Computed values

## Ti2Mo2AgCu3 in P4mm, no. 99
PET-OMat-S (machine-learned potential) results
lowest optical phonon at the zone centre (negative if imaginary): 23.70 cm⁻¹

## PdCoNiAuIn6 in Pm, no. 6, under biaxial strain of -1.5% in the (001) plane
GGA-PBEsol results
density of states within about 0.2 eV of the Fermi level: 0.361 states/eV per atom
mean in-plane stress, positive in tension: -2.681 GPa

## Co2Pt3Ni2 in I4mm, no. 107, uniaxial strain ε = -1.2% along [110]
GGA-PBEsol results
density of states within about 0.2 eV of the Fermi level: 1.129 states/eV per atom
spin polarisation near the Fermi level: -58.71 %
largest spin moment on one atom: 1.919 μB
energy relative to the unstrained cell: 1.225 meV/atom
uniaxial stress, positive in tension: -2.636 GPa

## Ga6TeSSe in Cm, no. 8
GGA-PBEsol results
density of states within about 0.2 eV of the Fermi level: 0.301 states/eV per atom

## copper aluminum disulfide (CuAlS2) in P42/m, no. 84, lattice parameters set to CuAlSe2 values
HLE17 results
remark: doubtful
hole mass (harmonic mean over directions): 1.753 m_e
experimental value: unstrained CuAlS2 (I-42d): hole mass 1.1 m_e (single crystal, heavy holes, topmost valence band V1, from exciton translation mass 1.0-1.3, exciton reflectivity analysis)

## Mg2VSb3 in Cmcm, no. 63
GGA-PBEsol results
volume: 26.1 Å³/atom

## P in R-3m, -1.2% uniaxial strain along [0001]
PBE0 results
calculated band gap: 4.35 eV
experimental value: unstrained P (black phosphorus (orthorhombic), Cmce): band gap 0.33 eV (4.4 K, scanning tunneling spectroscopy)

## K2O, sheet
optB88-vdW results
remark: doubtful: the pseudopotential, basis or grid may have caused an error
calculated smallest direct gap: 1.489 eV

## Ti3Rh4Ni in P4/mmm, no. 123
revTPSS results
remark: doubtful: the average over energy may be far from the value at the Fermi level itself, and can even change the other way
density of states within about 0.2 eV of the Fermi level: 0.561 states/eV per atom

## H4Pb2CuO4Br2 in P4mm, no. 99
TASK results
largest spin moment on one atom: 0.665 μB

## Cs3MoO3Br3 in R3, no. 146
AM05 results
remark: doubtful: it includes the strain energy of another functional's geometry
formation energy: -1.99 eV/atom

## HgTlAsSe in R3m, no. 160
PET-OMAD-S (machine-learned potential) results
volume: 29.6 Å³/atom